Calculated properties

## Sn2Se3 (space group P-3m1)
r2SCAN+rVV10 results
E_form: -0.4 eV/atom

## monoclinic mercury molybdenum oxide (Hg2MoO4) (space group No. 15)
DFT-HSE06 results
E_form: -1.2 eV/atom

## tetragonal BN (space group No. 132)
HSEsol results
E_form: -0.5 eV/atom
measured: BN (hexagonal, P63/mmc): formation enthalpy -254.4 kJ/mol (298 K)

## zinc-blende BeTe
r2SCAN+rVV10 results
E_form: -0.5 eV/atom

## monoclinic intermetallic Ra6IrPt2 (space group No. 12)
DFT-r2SCAN results
E_form: -0.5 eV/atom

## monoclinic GaGePSi (space group No. 9)
r2SCAN+rVV10 results
E_form: -0.2 eV/atom

## NaAlO2 (space group I-42d)
DFT-r2SCAN results
E_form: -2.8 eV/atom
measured: NaAlO2 (Pna21): formation enthalpy -1136 kJ/mol, or -2.9434 eV/atom (298 K)

## orthorhombic CuInSSe (space group No. 25)
DFT-r2SCAN results
E_form: -0.6 eV/atom

## cubic cadmium zinc selenide (CdZn7Se8) (space group No. 216)
DFT-r2SCAN results
E_form: -0.8 eV/atom

## tetragonal Ag2BaBr2O2 (space group No. 139)
r2SCAN+rVV10 results
E_form: -1.1 eV/atom

## rhombohedral AlF3
DFT-r2SCAN results
E_form: -3.9 eV/atom
measured: formation enthalpy -1511 kJ/mol (298.15 K, evaluated thermochemical table)

## trigonal tantalum technetium germanide (Ta2Tc5Ge2) (space group No. 156)
DFT-r2SCAN results
E_form: -0.3 eV/atom